First-principles data

crystal; symmetry; theory; ΔHf [eV per atom]; observed
α-NiS; P63/mmc; DFT-r2SCAN; -0.49; formation enthalpy -92.8 kJ/mol (NiAs type, 298 K)
Cu₂Ni₂SnZn₃; Pn3̄m, no. 224; DFT-r2SCAN; -0.09; -
MgIn4SnTe4I3Br; P3m1; DFT-r2SCAN; -0.68; -
ClCuS₅Zn₅; Pmc2₁, no. 26; r2SCAN+rVV10; -0.90; -
HO₆PTeZn; P2₁, no. 4; vdW-DF-cx; -1.57; -
AlNaSTe; C2/c, no. 15; r2SCAN+rVV10; -1.07; -
Ba₂Bi₃La₂; P1, no. 1; r2SCAN+rVV10; -1.18; -
B19 NbPt; -; DFT-r2SCAN; -0.69; -
MnTi3O8; Cmmm; r2SCAN+U; -2.92; -
Cs4In3AlSi2P8; P21212; r2SCAN+rVV10; -0.55; -
CuPN2; I-42d; DFT-r2SCAN; -0.27; -
AlCa₂ClO₃; P4/nmm, no. 129; r2SCAN+rVV10; -3.25; -
Ni9Al8Si8; F-43m; DFT-r2SCAN; -0.53; -
Cu₂P₂Zr; P3̄m1, no. 164; DFT-r2SCAN; -0.78; -
GaGeMn; P4/nmm, no. 129; DFT-r2SCAN; -0.12; -
Ni₁₄O₅₆PaTlY₁₆; C2/m, no. 12; r2SCAN+U; -2.32; -
NiPbGe; Cmcm; DFT-r2SCAN; -0.10; -
GeSi₂; P6̄m2, no. 187; DFT-r2SCAN; 0.03; -
Pt₂Si₃; R3m, no. 160; DFT-r2SCAN; -0.35; -
Ca₃O₆W; R3, no. 146; DFT-r2SCAN; -3.04; Ca3O6W (P21/c): formation enthalpy -2930 kJ/mol (298 K, thermochemical tables)
GaHg₂Ta; P4/mmm, no. 123; DFT-r2SCAN; 0.29; -
MgAl2Te4; R-3m; HSE06+D3; -0.62; -
Cs₂LuS₈Si₂Y; P1, no. 1; DFT-r2SCAN; -1.65; -
ScNbRu2; F-43m; DFT-r2SCAN; -0.03; -